BEEF-vdW run on TiNi4Ga [C2/m] (remark: doubtful: the average over energy may be far from the value at the Fermi level itself, and can even change the other way) finished: DOS within ~0.4 eV of E_F = 0.739 states/eV per atom
M08-SO run on CdZnIn4O8 [R3m], -0.8% biaxial strain in the (0001) plane finished: computed electronic band gap = 4.8 eV
OFR2 run on BaPt3P [P4mm] finished: DOS within ~0.2 eV of E_F = 0.607 states/eV per atom
r²SCAN+rVV10 run on Sc3Ru2Ir [P4/mmm], on the lattice of Sc3Ru2Ni finished: DOS within ~0.2 eV of E_F = 0.497 states/eV per atom
rVV10 run on ThNI [P4/nmm] finished: average volume per atom = 27 Å³ per atom
vdW-DF3-opt2 run on MgScSe2 [R-3m] finished: lowest q = 0 optical phonon frequency ν_opt (minus sign if imaginary) = 132.3 cm^-1
mBEEF run on TaW3 [Immm], +2% biaxial strain in the (001) plane finished: average volume per atom = 16 Å³ per atom
v2-sregTM run on Sc3Sn [P63/mmc] finished: DOS within ~0.2 eV of E_F = 1.720 states/eV per atom
SevenNet-l3i5 (machine-learned potential) run on YNiHgSi2 [I-4m2] finished: enthalpy of formation = -0.4 eV/atom
DFT (LDA) run on Sr4MgSe5 [R-3m] finished: computed electronic band gap = 2.0 eV
DFT-PBEsol run on SnPbTi2O6 [I4mm] finished: bulk elastic modulus = 72 GPa
PET-MAD-S 1.6 (machine-learned potential) run on Mg3HgS3Te [Pmm2] finished: lowest q = 0 optical phonon frequency ν_opt (minus sign if imaginary) = 33.39 cm^-1
DFT (r2SCAN) run on Ag3AsO4 [P-43n] (remark: doubtful: the gap is so narrow that the bands may be crossed or inverted) finished: computed lowest direct band-gap energy E_dir = 0.218 eV; vs measured: band gap = 1.6 eV (powder)
TM run on MgAl2Se4 [I-42m], +1.5% biaxial strain in the (001) plane finished: strain energy per atom = 2.757 meV per atom, average in-plane stress (σ_xx + σ_yy)/2 (tensile > 0) = 1.185 GPa
GFN1-xTB (tight binding) run on Zr3S2Se4 [R3] (remark: doubtful: it relaxed to a cell whose proportions differ from the given one's by over 8%) finished: bulk elastic modulus = 41 GPa
DFT-PBEsol run on ordered HgS0.4Se0.6 [I-4m2] finished: bulk elastic modulus = 55 GPa
DFT-PBEsol run on CaY2InC [P4/mmm] finished: electrical resistivity at 300 K = 145 micro-ohm cm
PBEsol on HSE06 bands+SOC run on InAlPSb [Pmm2] finished: μ_n (directional avg., T = 300 K) = 1511 cm²/(V s), μ_n (∥ strain plane, avg., 300 K) = 1537 cm²/(V s), out-of-plane component of the electron mobility μ_n under in-plane strain (300 K) = 1460 cm²/(V s), one-third of the trace of the hole mobility tensor at 300 K = 484.4 cm²/(V s), average hole mobility in the strained plane at 300 K = 574.8 cm²/(V s), component of the hole mobility tensor normal to the strained plane at 300 K = 303.5 cm²/(V s)
DFT (LDA) run on CoAsTe [Pmn21] finished: DOS within ~0.2 eV of E_F = 0.285 states/eV per atom
DFT (LDA) run on ordered Sn0.5Ge0.25Si0.25 [P-4m2], at 4 GPa finished: average volume per atom = 26 Å³ per atom
DFT (r2SCAN) run on KCu4S3 [P4/mmm] (remark: doubtful) finished: e-ph resistivity at 300 K (I ∥ ab) = 55.75 micro-ohm cm, phonon-limited resistivity along the c axis at 300 K = 312.3 micro-ohm cm, electron-phonon coupling strength λ = 0.269, mean free path l_e of conduction electrons at 300 K = 4.009 nm; vs measured: resistivity = 120 μΩ cm (single crystal, in the basal plane, 295 K, dc four-probe), resistivity = 250 μΩ cm (298 K)
PET-MAD-S 1.6 (machine-learned potential) run on MgCdSSe [R3m] finished: directionally averaged lattice thermal conductivity κ_L at 300 K = 9.590 W m⁻¹ K⁻¹, κ_L perpendicular to c at 300 K = 10.65 W m⁻¹ K⁻¹, lattice contribution to the c-axis thermal conductivity at 300 K = 7.475 W m⁻¹ K⁻¹, orientation-averaged phonon thermal conductivity at 300 K for isotopically pure material = 9.934 W m⁻¹ K⁻¹
DFT (LDA) run on BaAuO2 [C2/m] finished: average volume per atom = 22 Å³ per atom
DFT (r2SCAN) run on Na2SiS3 [Cmc21] finished: m_h* (harmonic average over directions) = 1.294 m0